PBE predicts that N substituting for S in zinc-blende ZnS in F-43m (12.5% N) has a unit cell dimension a of 5.331 angstrom, an average of the 4 shortest interatomic distances from the doping site of 1.995 angstrom and a change in cell volume per atom of -6.304 %.

PBE predicts that S on the As site (next to 1 Ga and 3 In) in GaInAs2 in No. 156 (on 1 of 18 sublattice sites) has a unit cell dimension a of 4.225 angstrom, a c-axis lattice parameter of 6.915 angstrom, an average of the 4 shortest interatomic distances from the doping site of 2.620 angstrom and a change in cell volume per atom of 0.018 %.

r2SCAN predicts that Zn substituting for Ga in InGaAsSb in Pmm2 (1 in 8) has a unit cell dimension a of 4.287 angstrom, a b of 4.327 angstrom, a c-axis lattice parameter of 6.158 angstrom, an average of the 4 shortest interatomic distances from the doping site of 2.564 angstrom and a change in cell volume per atom of -0.468 %.

PBEsol predicts that C54 TiSi2 in No. 70 has a unit cell dimension a of 4.758 angstrom, a b of 8.170 angstrom and a c-axis lattice parameter of 8.512 angstrom. Measurements on it find a = 4.8, b = 8.268, c = 8.552 Å (diffraction, on the paper's own axes).

PBEsol gives Sr3VMnO8 in R3m a unit cell dimension a of 5.535 angstrom and a c-axis lattice parameter of 20.11 angstrom.

PBEsol predicts that Al8Cu3Pt in No. 21 has a unit cell dimension a of 4.908 angstrom, a b of 8.483 angstrom and a c-axis lattice parameter of 8.592 angstrom.

PBE gives Bi on the Te site in a sheet of Al2TeSe (on 1 of 9 sublattice sites) a unit cell dimension a of 3.927 angstrom, a thickness d from the bottommost to the topmost atom of 5.536 angstrom, an average of the 3 shortest interatomic distances from the doping site of 2.773 angstrom and an areal strain based on area per atom of -1.250 %.

r2SCAN gives Ti substituting for Hf in HfTe2 in Fd-3m (1 in 16) a unit cell dimension a of 11.51 angstrom, an average of the 6 shortest interatomic distances from the doping site of 2.822 angstrom and a change in cell volume per atom of -0.877 %.

PBEsol gives As on the Se site (site 1 of 2) in SnZnCu2SSe3 in No. 8 (on 1 of 12 sublattice sites) a unit cell dimension a of 7.897 angstrom, a b of 7.881 angstrom, a c-axis lattice parameter of 6.853 angstrom, an average of the 4 shortest interatomic distances from the doping site of 2.424 angstrom and a change in cell volume per atom of -0.101 %.

PBEsol predicts that Si on the Ga site in GaP (25% Si doping) has a unit cell dimension a of 5.402 angstrom, an average of the 4 shortest interatomic distances from the doping site of 2.291 angstrom and a change in cell volume per atom of -2.028 %.

PBE gives NbTa2C2Si in No. 107 a unit cell dimension a of 3.093 angstrom, a c-axis lattice parameter of 17.76 angstrom, a density ρ of 9.909 g/cm^3, a nearest-neighbor distance averaged over all atoms of 2.267 angstrom and a shortest interatomic distance of 2.150 angstrom.

PBEsol predicts that Cd4SSeTe2 in No. 25 has a unit cell dimension a of 4.411 angstrom, a b of 8.831 angstrom, a c-axis lattice parameter of 6.197 angstrom, a density ρ of 5.612 g/cm^3, a nearest-neighbor distance averaged over all atoms of 2.640 angstrom and an average bond length from Cd to its 4 closest atoms of 2.699 angstrom.

PBEsol gives Ga on the Zn site (site 4 of 5) in Zn5MgO6 in No. 8 (on 1 of 15 sublattice sites) a unit cell dimension a of 11.84 angstrom, a b of 3.248 angstrom, a c-axis lattice parameter of 7.660 angstrom, an average of the 4 shortest interatomic distances from the doping site of 1.883 angstrom and a change in cell volume per atom of 0.690 %.

PBE predicts that Ni2LaAs2 in No. 129 has a unit cell dimension a of 4.273 angstrom and a c-axis lattice parameter of 9.487 angstrom. When Ni2LaAs2 (P4/nmm) is measured, c = 9.47 Å (tetragonal CaBe2Ge2-type, diffraction).

PBE gives Ca3NSb in Pm-3m a unit cell dimension a of 4.873 angstrom, a density ρ of 3.673 g/cm^3, a nearest-neighbor distance averaged over all atoms of 2.639 angstrom and an average bond length from Sb to its 12 closest atoms of 3.446 angstrom. Experimentally, it has a = 4.854 Å (diffraction).

PBEsol gives SnTiHf2O8 in No. 71 a unit cell dimension a of 6.300 angstrom, a b of 6.686 angstrom and a c-axis lattice parameter of 6.741 angstrom.

PBE+D3(BJ) gives LuVAs2Cl2 in Pm a unit cell dimension a of 6.137 angstrom, a b of 3.535 angstrom, a c-axis lattice parameter of 6.333 angstrom, a density ρ of 5.401 g/cm^3, a nearest-neighbor distance averaged over all atoms of 2.457 angstrom and a conventional unit-cell parameter β of 91.52 °.

PBE predicts that Pb4S3Se in No. 166 has a unit cell dimension a of 4.281 angstrom, a c-axis lattice parameter of 41.95 angstrom, a density ρ of 7.510 g/cm^3, a nearest-neighbor distance averaged over all atoms of 3.018 angstrom and a shortest interatomic distance of 3.007 angstrom.

PBE predicts that MnS2 in Pa-3 has a unit cell dimension a of 5.520 angstrom, a density ρ of 4.703 g/cm^3, a nearest-neighbor distance averaged over all atoms of 2.283 angstrom and a shortest interatomic distance of 2.274 angstrom. In experiments on MnS2 (hauerite, Pa-3), the density is 3.46 g/cm³ (specific gravity).

PBE predicts that YCd2 in P6/mmm has a unit cell dimension a of 4.948 angstrom, a c-axis lattice parameter of 3.502 angstrom, a density ρ of 7.016 g/cm^3, a nearest-neighbor distance averaged over all atoms of 3.022 angstrom and a shortest interatomic distance of 2.857 angstrom.

PBEsol predicts that AlNiRuTi in No. 99 has a unit cell dimension a of 3.037 angstrom, a c-axis lattice parameter of 5.693 angstrom, a density ρ of 7.422 g/cm^3, a nearest-neighbor distance averaged over all atoms of 2.553 angstrom and a shortest interatomic distance of 2.540 angstrom.

r2SCAN+D3(BJ) gives TaYS6 in No. 6 a unit cell dimension a of 5.114 angstrom, a b of 3.547 angstrom, a c-axis lattice parameter of 9.168 angstrom, a density ρ of 4.647 g/cm^3, a nearest-neighbor distance averaged over all atoms of 2.321 angstrom and a conventional unit-cell parameter β of 96.71 °.

PBE predicts that a (11-20) thin film of As (approximately 10 Å thick) has a unit cell dimension a of 4.215 angstrom, a b of 5.682 angstrom, a nearest-neighbor distance averaged over all atoms of 2.432 angstrom and a thickness d from the bottommost to the topmost atom of 7.340 angstrom.

r2SCAN predicts that N on the O site (next to 1 Co and 3 Cr) in Cr4MgCoO8 in No. 216 (6.25% N doping) (remark: not the ground state) has a unit cell dimension a of 8.343 angstrom, an average of the 4 shortest interatomic distances from the doping site of 1.942 angstrom and a change in cell volume per atom of -0.492 %.

r2SCAN gives SrAu5 in P6/mmm (remark: doubtful: the k-mesh, or the interpolation on it, may be too coarse) a unit cell dimension a of 5.638 angstrom, a c-axis lattice parameter of 4.641 angstrom, a density ρ of 13.94 g/cm^3, a nearest-neighbor distance averaged over all atoms of 2.897 angstrom and an average bond length from Sr to its 18 closest atoms of 3.519 angstrom. Experiment gives it a = 5.627, c = 4.616 Å (diffraction).

PBE predicts that Hf on the Ti site (site 2 of 2) in MoTi3Si8 in No. 5 (on 1 of 15 sublattice sites) has a unit cell dimension a of 7.989 angstrom, a b of 13.60 angstrom, a c-axis lattice parameter of 3.544 angstrom, an average of the 10 shortest interatomic distances from the doping site of 2.729 angstrom and a change in cell volume per atom of 0.822 %.

r2SCAN predicts that MgHgSe2 in R3m has a unit cell dimension a of 4.303 angstrom, a c-axis lattice parameter of 20.86 angstrom, a density ρ of 5.702 g/cm^3, a nearest-neighbor distance averaged over all atoms of 2.603 angstrom and a shortest interatomic distance of 2.578 angstrom.

PBEsol gives As on the Se site in Zn3CdS3Se in No. 6 (at a (001) biaxial strain of +1% (ordered structure's axes), site fraction 1/4) a unit cell dimension a of 6.501 angstrom, a b of 3.942 angstrom, a c-axis lattice parameter of 6.730 angstrom, an average of the 4 shortest interatomic distances from the doping site of 2.415 angstrom and a change in cell volume per atom of 0.002 %.

PBE gives Re2TaTi in No. 225 a unit cell dimension a of 6.326 angstrom, a density ρ of 15.77 g/cm^3, a nearest-neighbor distance averaged over all atoms of 2.739 angstrom and a shortest interatomic distance of 2.739 angstrom.

r2SCAN predicts that Bi on the Ti site in tetragonal TiZn2O4 (on 1 of 4 sublattice sites) has a unit cell dimension a of 6.092 angstrom, a c-axis lattice parameter of 8.530 angstrom, an average of the 6 shortest interatomic distances from the doping site of 2.208 angstrom and a change in cell volume per atom of 4.313 %.

PBEsol predicts that F on the O site (next to 2 Hf) in TiHfSrPbO6 in No. 25 (4.17% F doping) has a unit cell dimension a of 5.621 angstrom, a b of 5.663 angstrom, a c-axis lattice parameter of 4.162 angstrom and a change in cell volume per atom of 0.721 %.

PBE gives CaO a unit cell dimension a of 4.831 angstrom, a density ρ of 3.304 g/cm^3, a nearest-neighbor distance averaged over all atoms of 2.415 angstrom and a shortest interatomic distance of 2.415 angstrom. When it is measured, a = 4.811 Å and the density is 3.35 g/cm³ (halite, calculated from molar volume).